DFT results

LDA+SOC gives orthorhombic Nb1 Se8 W3 (Pmm2) a N(E) within ~0.4 eV of EF of 0.302 states/eV per atom.
DFT (PBE) predicts that Zr substituting for Ta in TaTi3Si4 (Pmmm) (1 in 4) has a N(E) within ~0.4 eV of EF of 0.610 states/eV per atom.
PBE+D3(BJ) predicts that a Ti_Hf center in trigonal hafnium ditelluride (P-3m1) (1 out of 9) has a N(E) within ~0.4 eV of EF of 0.318 states/eV per atom.
DFT-LDA predicts that a Si_C center (site 1 of 2) in orthorhombic C3 Hf1 Ta2 (Immm) (-1.5% equibiaxial strain in (001) ∥ cubic {110}, replacing 1 in every 15) has a N(E) within ~0.4 eV of EF of 0.277 states/eV per atom.
DFT (PBEsol) gives a Va_Th⁰ center (next to 4 Ga and 8 Si) in tetragonal Ga1 Si1 Th1 (I-4m2) (simulation box of 30 atoms) a N(E) within ~0.4 eV of EF of 0.596 states/eV per atom.
LAK predicts that antiperovskite Sc3SnC has a N(E) within ~0.4 eV of EF of 0.403 states/eV per atom.
r2SCAN+D4 gives a Zn_Al center in monoclinic Al1 Cu3 (P2_1/m) (12.5% Zn doping) a N(E) within ~0.4 eV of EF of 0.269 states/eV per atom.
DFT (PBEsol) predicts that tetragonal C1 Ge1 Si2 (P-4m2) has a N(E) within ~0.4 eV of EF of 0.192 states/eV per atom.
vdW-DF-cx predicts that L12 Cu3Au (Pm-3m) has a N(E) within ~0.4 eV of EF of 0.294 states/eV per atom.
DFT (PBEsol) gives SrPb (P21/m) a N(E) within ~0.4 eV of EF of 0.459 states/eV per atom.
DFT-LDA gives BaCu3O4 (Cmmm) a N(E) within ~0.4 eV of EF of 0.357 states/eV per atom.
rVV10 gives trigonal Nb1 S1 Se3 W1 (P3m1) a N(E) within ~0.4 eV of EF of 0.395 states/eV per atom.
PBE+D3(BJ) predicts that a Va_Ga⁰ center in hexagonal Ca1 Ga2 (P6_3/mmc) (simulation box of 24 atoms) has a N(E) within ~0.4 eV of EF of 0.305 states/eV per atom.
WC gives a Sb_As center in antifluorite Rh2As (12.5% Sb doping) a N(E) within ~0.4 eV of EF of 0.423 states/eV per atom.
DFT-LDA predicts that Al substituting for Si (site 3 of 4) in Si4GeSn3 (R3m) (6.25% Al) has a N(E) within ~0.4 eV of EF of 0.107 states/eV per atom.
DFT (PBE) predicts that tetragonal Bi2 Cu1 (I4/mcm) has a N(E) within ~0.4 eV of EF of 0.512 states/eV per atom.
DFT (PBEsol) predicts that Cu substituting for Ir (site 5 of 6) in Ir11Ni (P-6m2) (9.09% Cu) has a N(E) within ~0.4 eV of EF of 1.259 states/eV per atom.
RPBE gives a Ga_Si center (12-fold site) in trigonal C4 Si2 Ta1 Ti5 (P3m1) (25% Ga doping) a N(E) within ~0.4 eV of EF of 0.313 states/eV per atom.
DFT (PBEsol) predicts that Fe3Sn (Fm-3m) has a N(E) within ~0.4 eV of EF of 0.886 states/eV per atom, a spin polarisation of the electronic states near the Fermi level of -36.79 % and a maximum local spin moment of 2.555 μ_B. In the lab, Fe3Sn (P63/mmc) shows an ordered moment of 2.27 μB (single crystal, for Fe, 2 K, SQUID saturation magnetisation per Fe).
r2SCAN meta-GGA gives C substituting for N (next to 4 Hf and 2 Zr) in HfZr2N3 (I4/mmm) (16.7% C) a N(E) within ~0.4 eV of EF of 0.278 states/eV per atom.
r2SCAN meta-GGA predicts that Au substituting for Mg (next to 8 Mg) in CaMg3 (Fm-3m) (1 in 24) has a N(E) within ~0.4 eV of EF of 0.475 states/eV per atom.
DFT (PBE) predicts that R8 germanium (R-3) has a N(E) within ~0.4 eV of EF of 0.163 states/eV per atom.
DFT (PBEsol) gives a Va_Li⁰ center (site 2 of 2) in Sm-type lithium (simulation box of 48 atoms) a N(E) within ~0.4 eV of EF of 0.465 states/eV per atom.
r2SCAN+SOC predicts that an As_Al⁰ center (4-fold site) in orthorhombic Al3 As1 N2 (Imm2) (simulation box of 30 atoms) has a N(E) within ~0.4 eV of EF of 0.088 states/eV per atom.